Calculated properties

crystal  symmetry  case  theory  remark  result  expt.
trigonal CdBa2O3  #164  -  optB88-vdW  -  electron effective mass 0.35 m0  -
tetragonal RhMo2  #139  -  RPA@r2SCAN  -  formation energy from the elements -0.04 eV per atom  -
orthorhombic TiNb2C3  #71  -  DFT (LDA)  -  density of states within about 0.2 eV of the Fermi energy 0.336 states/eV per atom  -
fluorite-type Sn2Pt  -  (111) biaxial strain, ε = +2%  r2SCAN+SOC  -  density of states within about 0.2 eV of the Fermi energy 0.338 states/eV per atom; average Fermi velocity 8.219 10⁵ m/s; elastic strain energy 7.294 meV per atom; mean in-plane stress (negative in compression) 2.534 GPa  -
hexagonal ScCsO2  #194  -  DFT (LDA)  -  stiffness matrix element C13 44.51 GPa; stiffness matrix element C33 220.1 GPa; stiffness matrix element C44 34.05 GPa; Poisson's ratio (Voigt–Reuss–Hill average) 0.278; polycrystalline P-wave velocity 5.834 km/s; polycrystalline shear wave velocity 3.236 km/s  -
triclinic Bi4O7  #2  (100) biaxial strain, ε = +3%  DFT-r2SCAN  -  V/N 16.3 A^3/atom  unstrained Bi4O7 (P-1): volume = 15.47 Å³/atom (diffraction)
BaN6  Fddd  -  DFT-PBEsol  without LO-TO splitting  highest optical phonon frequency at Γ 2151 cm-1  -
tetragonal GaAu2Hf  #123  -  SevenNet-l3i5 (machine-learned potential)  doubtful: it relaxed to a cell whose proportions differ from the given one's by over 8%  lowest zone-center optical phonon frequency (negative if imaginary) 47.95 cm-1  -
cubic magnesium hexafluorostannate  #225  -  DFT-HSE06  -  calculated band-gap energy 7.56 eV  -
Cu2NiAl3  P4/mmm  -  DFT-r2SCAN  -  V/N 12.5 A^3/atom  -
rhombohedral BSeF  #160  -  mTASK  doubtful  orientationally averaged effective hole mass (harmonic average) 0.310 m0  -
cubic zirconium(III) nitride  -  (110) biaxial strain, ε = -1.6%  DFT (LDA)  -  V/N 11.4 A^3/atom  unstrained ZrN (Fm-3m): volume = 11.99 Å³/atom (diffraction)
Rb2CuAgZn2Se4  C2/m  -  DFT-PBEsol  -  Hill-averaged shear modulus G_H 8.08 GPa; Young's modulus E in the Hill approximation 21.62 GPa; highest zone-center phonon frequency of the computed cell 314.0 cm-1; Poisson's ratio (Voigt–Reuss–Hill average) 0.337; polycrystalline P-wave velocity 2.549 km/s; polycrystalline shear wave velocity 1.264 km/s  -
orthorhombic MoWTaAg  #47  -  rSCAN  -  formation energy from the elements 0.40 eV per atom  -
rhombohedral PbGe4SiN8  #160  -  PET-OMat-S (machine-learned potential)  -  lowest zone-center optical phonon frequency (negative if imaginary) 86.43 cm-1; isotropic average of the lattice thermal conductivity tensor at 300 K 8.832 W/mK; 300 K lattice thermal conductivity (LTC) transverse to the c axis 7.413 W/mK; lattice thermal conductivity parallel to c (300 K) 11.67 W/mK; direction-averaged lattice contribution to the thermal conductivity at 300 K with every element isotopically pure 9.010 W/mK  -
monoclinic Al4BNPAs3  #8  -  DFT-HSE06  -  calculated E_g (direct) 0.490 eV; orientationally averaged effective hole mass (harmonic average) 0.437 m0  -
wolframite-type gallium orthotantalate  -  (001) biaxial strain, ε = -1.2%  rev-vdW-DF2  -  calculated E_g (direct) 3.716 eV  -
monoclinic Be2Cs2Br5Cl  #8  -  DFT-r2SCAN  -  formation energy from the elements -1.73 eV per atom  -
NaLi2BiI6  R3  -  DFT-r2SCAN  -  orientationally averaged effective hole mass (harmonic average) 1.479 m0  -
tetragonal AlPdRh2  #139  -  PET-MAD-S 1.6 (machine-learned potential)  -  stiffness matrix element C44 115.9 GPa; Poisson's ratio (Voigt–Reuss–Hill average) 0.355; polycrystalline P-wave velocity 5.358 km/s; polycrystalline shear wave velocity 2.543 km/s; Θ_D (elastic) 353.7 K  -
monoclinic PtNb2Ta2  #8  under uniaxial strain of +3.6% in the [010] direction  DFT-r2SCAN  without LO-TO splitting  highest optical phonon frequency at Γ 239 cm-1  -
monoclinic GaZr2Si2  #15  -  DFT-PBEsol  -  calculated band-gap energy 0.00 eV  -
cubic NiCr2  #227  -  DFT-PBEsol  without LO-TO splitting  highest optical phonon frequency at Γ 348 cm-1  -
tetragonal In2Pd  #140  -  MACE-MPA-0 (machine-learned potential)  -  V/N 21.1 A^3/atom  -
tetragonal Al2BP3  #119  -  LAK  -  V/N 17.6 A^3/atom  -
tetragonal AuCuSr4  #123  -  DFT (LDA)  -  V/N 33.2 A^3/atom  -
hexagonal ordered Si0.5Sn0.5  #187  (0001) biaxial strain, ε = -2%  DFT-PBEsol  -  lowest zone-center optical phonon frequency (negative if imaginary) 41.81 cm-1; isotropic average of the lattice thermal conductivity tensor at 300 K 45.56 W/mK; 300 K lattice thermal conductivity (LTC) transverse to the c axis 50.99 W/mK; lattice thermal conductivity parallel to c (300 K) 34.72 W/mK; direction-averaged lattice contribution to the thermal conductivity at 300 K with every element isotopically pure 52.43 W/mK  -
MoN  P63/mmc  at 6 GPa  DFT-PBEsol  -  electron-phonon resistivity at 300 K 13.5 micro-ohm cm  -
rhombohedral Ag3Rb3Sb2  #166  -  DFT-PBEsol  -  orientationally averaged effective hole mass (harmonic average) 0.642 m0; Hill-averaged shear modulus G_H 8.98 GPa; Young's modulus E in the Hill approximation 23.42 GPa; stiffness matrix element C11 33.48 GPa; stiffness matrix element C12 11.92 GPa  -
CsCl-type RhIn  Pm-3m  +0.8% biaxial strain in the (110) plane  DFT-HSE06  -  calculated band-gap energy 0.00 eV  -
monoclinic AlAgSe2O8  #12  -  MACE-MPA-0 (machine-learned potential)  -  formation energy from the elements -1.21 eV per atom  -
tetragonal Al2Pd3  #139  -  DFT-HSE06  -  lowest zone-center optical phonon frequency (negative if imaginary) 93.66 cm-1  -